Simulation summary

r2SCAN+rVV10 predicts that F4Ga2Te (P4/nmm) has a formation energy of -1.99 eV per atom. HSE06 predicts that CuMg4O10V2 (P1) has a net magnetic moment of 0.00 μB per atom. r²SCAN gives Ga2Mg2O5 (P2_1/m) a formation energy of -2.50 eV per atom. r2SCAN+U predicts that Fe2O3 (Cmc2_1) has a volume of 15.9 Å³ per atom. As measured, Fe2O3 (R-3c) has a volume of 10.06 Å³/atom (diffraction). r²SCAN predicts that Mo2O5Si (R-3) has a largest atomic moment of 0.63 μB, a magnetisation of 0.00 T, a size of the spin polarisation at Fermi level of 0.00 % and a lead of parallel spins over the best other order of -5 meV per magnetic atom. r2SCAN+rVV10 gives NbOScSe3 (C2/m) a density of 5.90 g/cm³, an energy above competing phases of 192 meV/atom, a cohesive energy of 5.35 eV/atom and a states at Fermi level of 0.11 per eV per atom. r²SCAN predicts that HfN3W (Pnma) has a shear modulus of 169.8 GPa and a Young's modulus of 433 GPa. r²SCAN predicts that Ba3MoOSe4 (P-1) has a density of 5.11 g/cm³, an energy above competing phases of 90 meV/atom, a cohesive energy of 4.73 eV/atom and a states at Fermi level of 0.09 per eV per atom. r2SCAN+rVV10 predicts that Ta4Ni7Ir7Se2 (Immm) has a density of 14.98 g/cm³, a cohesive energy of 6.84 eV/atom and a states at Fermi level of 0.508 per eV per atom. r2SCAN+U predicts that Mg2MnO4V (R-3m) has a volume of 9.9 Å³ per atom. r²SCAN predicts that In2N5Sc3 (P-3m1) has a formation energy of -1.27 eV per atom. HSE06+D3 gives InSe2Tl (I4/mcm) a calculated band gap of 0.93 eV. In experiments on it, the band gap is 1.21 eV (single crystal, indirect). r²SCAN gives NiSi3 (R-3m) a volume of 14.9 Å³ per atom. r²SCAN gives C6CrGa5Nb12 (P-62m) a largest atomic moment of 3.61 μB and a lead of parallel spins over the best other order of -12 meV per magnetic atom. r2SCAN+rVV10 gives MgSe5Si2 (Pmma) a formation energy of -0.72 eV per atom. r²SCAN gives Th2MnCoC2H2 (P4_2/mnm) a largest atomic moment of 1.80 μB, a magnetisation of 0.00 T, a size of the spin polarisation at Fermi level of 0.00 % and a lead of parallel spins over the best other order of -140.9 meV per magnetic atom.